Computed values

PBEsol predicts that C2WZr (space group P-6m2, No. 187) ((0001) plane strained biaxially by +2.4%) has a cell length a of 3.107 Å, a unit-cell parameter c of 5.729 Å, a volumetric mass density of 10.37 g/cm³, an avg. NN distance rNN of 2.255 Å, a minimum distance from Zr to its nearest neighbors of 2.383 Å and a longest Zr–X distance (X = first-shell neighbor) of 2.383 Å. PBE+D3(BJ) gives AsCd2PTe6 (space group Cm, No. 8) a cell length a of 7.016 Å, a b lattice parameter of 12.15 Å, a unit-cell parameter c of 7.507 Å, a volumetric mass density of 5.968 g/cm³, an avg. NN distance rNN of 2.595 Å and a conventional unit-cell parameter β of 107.6 deg. r2SCAN predicts that Pt3Ni4Ge3Si (space group P3m1) has a cell length a of 3.894 Å, a unit-cell parameter c of 11.92 Å, a volumetric mass density of 11.30 g/cm³, an avg. NN distance rNN of 2.405 Å, a minimum distance from Ni to its nearest neighbors of 2.280 Å and a longest Ni–X distance (X = first-shell neighbor) of 2.866 Å. PBEsol gives BiPd (space group Cmc21, No. 36) ((100) plane strained biaxially by +0.8%) a cell length a of 8.664 Å, a b lattice parameter of 7.254 Å, a unit-cell parameter c of 10.68 Å, a volumetric mass density of 12.49 g/cm³, an avg. NN distance rNN of 2.846 Å and a minimum distance from Bi to its nearest neighbors of 2.846 Å. In experiments on BiPd (Cmc21), a = 8.707, b = 7.203, c = 10.662 Å (diffraction, on the paper's own axes). In experiments on unstrained BiPd (sobolevskite, P63/mmc), the density is 11.88 g/cm³ (X-ray density). r2SCAN predicts that layered perovskite Nb2O7Sr2 (space group Cmc21, No. 36) ((100) plane strained biaxially by -1%) has a cell length a of 3.988 Å, a b lattice parameter of 26.63 Å, a unit-cell parameter c of 5.680 Å, a volumetric mass density of 5.209 g/cm³, an avg. NN distance rNN of 2.012 Å and a minimum distance from Nb to its nearest neighbors of 1.816 Å. When Nb2O7Sr2 (Cmc21) is measured, a = 3.933, b = 26.726, c = 5.683 Å (on the paper's own axes). When unstrained Nb2O7Sr2 (Cmc21) is measured, the density is 5.1 g/cm³ (X-ray density). PBEsol predicts that MoW (space group R-3m, No. 166) (at p = 6 GPa) has a cell length a of 2.945 Å, a unit-cell parameter c of 12.43 Å, a volumetric mass density of 14.93 g/cm³, an avg. NN distance rNN of 2.680 Å, a minimum distance from W to its nearest neighbors of 2.680 Å and a longest W–X distance (X = first-shell neighbor) of 2.945 Å. PBE predicts that C2GeSi (space group C2/m) has a cell length a of 9.358 Å, a b lattice parameter of 2.777 Å, a unit-cell parameter c of 7.015 Å, a volumetric mass density of 4.560 g/cm³, an avg. NN distance rNN of 1.786 Å and a conventional unit-cell parameter β of 94.56 deg. PBE predicts that Cs2FI (space group R-3m, No. 166) has a cell length a of 4.813 Å, a unit-cell parameter c of 25.04 Å, a volumetric mass density of 4.083 g/cm³, an avg. NN distance rNN of 3.351 Å, a minimum distance from Cs to its nearest neighbors of 3.204 Å and a longest Cs–X distance (X = first-shell neighbor) of 3.204 Å. PBE predicts that Al4Be5Fe2 (space group C2/m, No. 12) has a cell length a of 7.535 Å, a b lattice parameter of 4.372 Å, a unit-cell parameter c of 7.810 Å, a volumetric mass density of 3.529 g/cm³, an avg. NN distance rNN of 2.306 Å and a conventional unit-cell parameter β of 104.5 deg. PBEsol gives C5CrTa4 (space group R-3m, No. 166) ((10-10) plane strained biaxially by -1%) a cell length a of 3.133 Å, a unit-cell parameter c of 36.85 Å, a volumetric mass density of 13.41 g/cm³, an avg. NN distance rNN of 2.161 Å, a minimum distance from C to its nearest neighbors of 2.086 Å and a longest C–X distance (X = first-shell neighbor) of 2.233 Å. PBE gives Co2LiSn6 (space group P4/mbm, No. 127) a cell length a of 6.444 Å and a unit-cell parameter c of 8.566 Å. PBE predicts that BaMn2O6Sr (space group P-6m2, No. 187) (ferromagnetic (0001) planes stacked antiferromagnetically) has a cell length a of 5.660 Å, a unit-cell parameter c of 4.805 Å, a volumetric mass density of 5.366 g/cm³ and an avg. NN distance rNN of 2.095 Å. PBEsol gives F6HfK2 (space group C2/c, No. 15) ((001) plane strained biaxially by +1%) a cell length a of 6.582 Å, a b lattice parameter of 11.51 Å, a unit-cell parameter c of 6.798 Å, a volumetric mass density of 4.779 g/cm³, an avg. NN distance rNN of 2.201 Å and a minimum distance from Hf to its nearest neighbors of 2.031 Å. In experiments on F6HfK2 (C2/c), a = 6.592, b = 11.485, c = 6.91 Å (diffraction, on the paper's own axes). In experiments on unstrained F6HfK2 (C2/c), the density is 4.76 g/cm³. PBE+D3(BJ) predicts that CuGaSb2Te5 (space group P3m1, No. 156) ((0001) plane strained biaxially by +1.2%) has a cell length a of 4.179 Å, a unit-cell parameter c of 16.10 Å, a volumetric mass density of 6.923 g/cm³, an avg. NN distance rNN of 2.899 Å, a minimum distance from Te to its nearest neighbors of 2.758 Å and a longest Te–X distance (X = first-shell neighbor) of 3.133 Å. PBE+D3(BJ) gives TaWSe4 (space group C2/m) a cell length a of 25.91 Å, a b lattice parameter of 3.352 Å, a unit-cell parameter c of 5.810 Å, a volumetric mass density of 9.194 g/cm³, an avg. NN distance rNN of 2.550 Å and a conventional unit-cell parameter β of 102.9 deg. As measured, W0.50Ta0.50Se2 (alloy, CdCl2 type, R-3m) has a density of 8.999 g/cm³ (powder, X-ray density). PBEsol predicts that orthorhombic B2Ru (ε_[100] = -2.4%, uniaxial) has a cell length a of 2.781 Å, a b lattice parameter of 4.661 Å, a unit-cell parameter c of 4.034 Å, a volumetric mass density of 7.791 g/cm³, an avg. NN distance rNN of 1.921 Å and a minimum distance from B to its nearest neighbors of 1.801 Å. When B2Ru (orthorhombic, Pmmn) is measured, a = 4.646, b = 2.866, c = 4.046 Å (powder XRD, on the paper's own axes). When unstrained B2Ru (Pmmn) is measured, the density is 7.567 g/cm³ (X-ray).